Compound & Symmetry & experiment & Theory & Remark & Highest optical phonon frequency at Γ [cm⁻¹] \\
\hline
alpha-sodium iridate & - & - & rVV10 & without LO-TO splitting & 511 \\
wurtzite indium(III) nitride & P63mc & InN (F-43m): highest zone-centre phonon = 457 cm⁻¹ (film, Raman scattering) & revPBE & without LO-TO splitting & 529 \\